At the MN12-SX level, Mg2HgZn2Te5 (R3m) (at 0.5 GPa) shows a calculated direct band gap of 1.439 eV. Experimentally, PtSb2 (Pa-3) has a smallest direct gap of 0.4 eV. At the HISS level, pyrite-type PtSb$_2$ (remark: doubtful) shows a calculated direct band gap of 0.515 eV. According to HSE06, CaCuTeF (P4/nmm) ((001) in-plane biaxial strain of +0.75%) has a calculated direct band gap of 2.627 eV, a strain energy of 0.636 meV per atom and a direction-averaged in-plane stress σ$_{ip}$ (positive for tension) of 0.703 GPa. As measured, unstrained AgGaS2 (I-42d) has a band gap of 2.7 eV. According to DD-r²SCANH, chalcopyrite AgGaS$_2$ (I-42d) (uniaxially strained by -1.5% along [001]) has a calculated direct band gap of 2.661 eV. According to HSE06, Ga$_2$Al$_3$PSb$_4$ (R3m) has a calculated direct band gap of 0.641 eV. In experiments on HfO2 (phase not stated), the smallest direct gap is 5.9 eV. At the LDA level, cubic HfO$_2$ (Fm-3m) shows a calculated direct band gap of 3.716 eV. According to DD-RSH-CAM+SOC, InGaTeS$_5$ (P1) has a calculated direct band gap of 3.140 eV. At the HSE06 level, MgGeTe$_2$ (R-3m) shows a calculated direct band gap of 1.754 eV. At the DD-RSH-CAM+SOC level, Ba$_2$ZrGeO$_6$ (Fm-3m) (constrained to the Ba$_2$ZrSnO$_6$ lattice) shows a calculated direct band gap of 5.844 eV. According to HSE06, Al$_3$N$_2$P (P31m) has a calculated direct band gap of 2.535 eV. Measurements on unstrained SiP (Cmc21) find a band gap of 1.71 eV. At the HSE06+D3(BJ) level, SiP (C2/m) (+1.5% uniaxial strain along [010]) shows a calculated direct band gap of 1.111 eV, a strain energy of 2.248 meV per atom and an applied uniaxial stress (σ > 0 for tension) of 2.471 GPa. According to HSE06, Lu3GaInN5 (Imm2) has a calculated direct band gap of 1.778 eV. According to DD-RSH-CAM, TiP$_2$O$_6$F$_2$ (P-3m1) has a calculated direct band gap of 6.717 eV. According to LDA, Bi2WO6 (Aea2) (at 8 GPa) has a calculated direct band gap of 1.671 eV. According to mBJ, MgCd$_3$Te$_4$ (Pmm2) (shear strain of +3.6% between the [001] and [010] directions) has a calculated direct band gap of 1.987 eV. At the DD-PBE0 level, MgHfN$_2$ (R-3m) (ε = -1.5% along [0001], all other strain components zero) shows a calculated direct band gap of 3.246 eV. Experiment gives unstrained InSe (rhombohedral, R3m) a smallest direct gap of 1.35 eV. At the r²SCAN+D3(BJ) level, InSe (C2/m) ((100) in-plane biaxial strain of +0.75%) (remark: doubtful: it relaxed to a cell whose proportions differ from the given one's by over 8%) shows a calculated direct band gap of 1.594 eV. According to PBEsol, GaAl2PAs2 (I-4m2) (-2% uniaxial strain along [001]) has a calculated direct band gap of 1.244 eV. At the HSE06 level, Ag2HgGeSe4 (I-42m) shows a calculated direct band gap of 1.233 eV. According to LDA, Al$_4$PAs$_2$Sb (R3m) has a calculated direct band gap of 0.659 eV. According to HSE06, KLiZn3O4 (Cm) has a calculated direct band gap of 3.344 eV. At the RS-DDH level, AuI (P-3m1) shows a calculated direct band gap of 1.409 eV. At the PBEsol+D3(BJ) level, In$_2$AlP$_2$As (I-4m2) ((001) in-plane biaxial strain of +0.8%) shows a calculated direct band gap of 0.791 eV. According to HSE06, AgCu$_2$PTe$_4$ (I-42m) has a calculated direct band gap of 0.807 eV and a directionally averaged hole effective mass (harmonic mean) of 0.187 m_0.